{"compound": "MgRuNi2C", "space_group": "No. 123", "method": "PBEsol", "elastic constant C33 [GPa]": 515.3, "elastic constant C44 [GPa]": 95.45, "Poisson's ratio (Hill average)": 0.283, "longitudinal speed of sound in a polycrystal [km/s]": 6.911, "transverse speed of sound in a polycrystal [km/s]": 3.804, "elastic Debye temperature [K]": 560.7}
{"compound": "Li4Nb4SO7", "space_group": "No. 8", "system": "+0.75% biaxial strain in the (001) plane", "method": "CHGNet 0.3.0 (machine-learned potential)", "volume [Å³ per atom]": 11}
{"compound": "VBSe", "space_group": "No. 166", "system": "on the lattice of NbBSe", "method": "r²SCAN+rVV10", "density of states within about 0.2 eV of the Fermi level [states/eV per atom]": 0.314}
{"compound": "Sr2LiO2I", "space_group": "No. 166", "method": "PBEsol", "elastic Debye temperature [K]": 251.5}
{"compound": "La2Ni3MnPb4", "space_group": "No. 115", "method": "PET-OMat-S (machine-learned potential)", "remark": "not the ground state", "volume [Å³ per atom]": 23}
{"compound": "HfZr2VN4", "space_group": "C2", "method": "r²SCAN", "density of states within about 0.4 eV of the Fermi level [states/eV per atom]": 0.296, "spin polarisation near the Fermi level [%]": 7.10, "largest spin moment on one atom [μB]": 1.972}
{"compound": "RuPtPdCu", "space_group": "No. 216", "system": "on the lattice of FePtPdCu", "method": "LDA", "density of states within about 0.2 eV of the Fermi level [states/eV per atom]": 1.435, "mean Fermi velocity [10⁵ m/s]": 2.171, "spin polarisation near the Fermi level [%]": -15.90, "largest spin moment on one atom [μB]": 0.902}
{"compound": "XeC2O4F2", "space_group": "No. 12", "method": "HSE06+D3(BJ)", "calculated smallest direct gap [eV]": 4.924}
{"compound": "NaBe2Zn2P3", "space_group": "No. 160", "system": "R3m order with 50% unlike pairs", "method": "PBE0-1/3", "remark": "doubtful: it includes the strain energy of another functional's geometry", "energy relative to the R-3m order with 67% unlike pairs [meV/atom]": -18.72}
{"compound": "BeZn3Se4", "space_group": "No. 121", "method": "PBEsol", "lattice constant a [Å]": 5.513, "lattice constant c [Å]": 11.00, "density [g/cm³]": 5.177, "mean distance to the nearest neighbour [Å]": 2.314}
{"compound": "Nb8Fe", "space_group": "Fmmm", "system": "at 4 GPa", "method": "r²SCAN+rVV10", "density of states within about 0.2 eV of the Fermi level [states/eV per atom]": 0.948}
{"compound": "Ti5Al4", "space_group": "No. 193", "system": "on the lattice of Zr5Al4", "method": "HSEsol", "calculated band gap [eV]": 0.0}
{"compound": "CrNi8", "space_group": "No. 139", "experiment": "CrNi8 (alloy, Fm-3m): saturation moment per atom 0.0415 μB (5 K, SQUID magnetometry)", "method": "PBEsol", "magnetic moment [μB per atom]": 0.1}
{"compound": "Mo3SSe5", "space_group": "No. 8", "system": "-1.5% biaxial strain in the (001) plane", "method": "r²SCAN+D3(BJ)", "volume [Å³ per atom]": 20}
{"compound": "BaTi2HfO6", "space_group": "P4/mmm", "method": "r²SCAN", "volume [Å³ per atom]": 12}
{"compound": "VOCl", "system": "isolated sheet, +4.8% biaxial strain in its plane", "method": "HSE06", "magnetic moment [μB per atom]": 0.7}